DFT results

Cs2MgH4 (space group I4/mmm), +1.6% uniaxial strain along [100]
functional: DD-RSH-CAM
calculated band gap E_g: 5.14 eV

NbReMo2Se8 (space group Pmm2), +3% biaxial strain in the (010) plane, other dimensions held
functional: rVV10
density of states within about 0.4 eV of the Fermi energy: 0.476 states/eV per atom
E_strain: 20.34 meV atom⁻¹
mean biaxial stress (tension positive): 4.870 GPa

TiVGe (space group P-62m)
functional: r2SCAN
volume: 15.3 Å³ per atom

Na2LaScSeS3 (space group Pm), +1% biaxial strain in the (010) plane
functional: r2SCAN50
calculated band gap E_g: 5.35 eV

PbTiO3 (lead(II) titanate) (space group P2_1/m), -1.5% biaxial strain in the (100) plane
functional: PET-OMAD-S (machine-learned potential)
volume: 15.1 Å³ per atom
lab value: unstrained PbTiO3 (P4mm): volume = 12.67 Å³/atom (158 K, diffraction)

NbRu3 (space group R-3m)
functional: r2SCAN
volume: 14.5 Å³ per atom

YZrIr2Al (space group I-4m2), +1.2% uniaxial strain along [001]
functional: HSEsol+SOC
volume: 19.4 Å³ per atom

Rh2PtAl (space group P4/mmm)
functional: PBEsol+DMFT
maximum long-time d-shell magnetic moment in the paramagnetic phase: 0.079 μB
largest instantaneous d-shell moment m_inst: 1.221 μB
m*/m_band: 1.117

Ti2Si3C5 (space group I-4m2)
functional: r2SCAN+rVV10
electron band mass: 0.45 m_0

Zr2CO (space group P4/mmm)
functional: HSE06
calculated band gap E_g: 0.00 eV

K2FeGeTe4 (space group I-42m), -0.5% uniaxial strain along [001]
functional: r2SCAN+rVV10
largest local spin magnetic moment μ_spin: 3.495 μB
E_strain: 0.146 meV atom⁻¹
σ (uniaxial, tension positive): -0.293 GPa

Cd2Hg2SSe3 (space group P3m1)
functional: MACE-MPA-0 (machine-learned potential)
remark: without LO-TO splitting
top zone-centre optical mode: 242 1/cm

FrCs3CuBr3 (space group Amm2)
functional: r2SCAN
ΔE_f: -1.42 eV atom⁻¹

Gd3CuO6 (space group P-1)
functional: PBEsol
largest local spin magnetic moment μ_spin: 6.770 μB
hole effective mass m_h* harmonically averaged over directions: 1.418 m_0
isotropic shear modulus μ (Hill approximation): 56.77 GPa
Young's modulus E in the Hill approximation: 149.4 GPa
Poisson's ratio (Voigt–Reuss–Hill average): 0.316
longitudinal sound speed in the polycrystalline material: 5.129 km s⁻¹

zinc-blende ZnSe (space group F-43m), +3% uniaxial strain along [111]
functional: GAM
volume: 25.3 Å³ per atom
lab value: unstrained ZnSe (F-43m): volume = 22.55 Å³/atom (diffraction)

CaAg2Ga3 (space group P6/mmm)
functional: PBEsol
bulk resistivity × MFP, c direction: 12.39 10⁻¹⁶ Ω m²

Ti4NbVSi4 (space group P4/m)
functional: SCAN
volume: 14.9 Å³ per atom

Sn3GeO8 (space group P-4m2)
functional: PBEsol
volume: 13.0 Å³ per atom

Zr3Co4Zn (space group R-3m)
functional: PBEsol
v_t (polycrystal): 2.638 km s⁻¹
Debye temperature derived from elastic moduli: 361.8 K

Ti4WNi3 (space group P4/mmm)
functional: r2SCAN+rVV10
ΔE_f: -0.25 eV atom⁻¹

body-centered cubic elemental sodium, -2.25% biaxial strain in the (111) plane
functional: r2SCAN
(ρλ)_ab: 14.03 10⁻¹⁶ Ω m²
bulk resistivity × MFP, c direction: 14.08 10⁻¹⁶ Ω m²
mean biaxial stress (tension positive): -0.354 GPa

Ca4Zn3CdSi4 (space group Imm2)
functional: PBEsol
ΔE_f: -0.44 eV atom⁻¹

Pd5Mn (space group Cmmm)
functional: PBEsol
volume: 14.4 Å³ per atom

cubic spinel zinc orthogermanate
functional: PBEsol
volume: 10.3 Å³ per atom
lab value: Zn2GeO4 (R-3): volume = 13.41 Å³/atom (diffraction)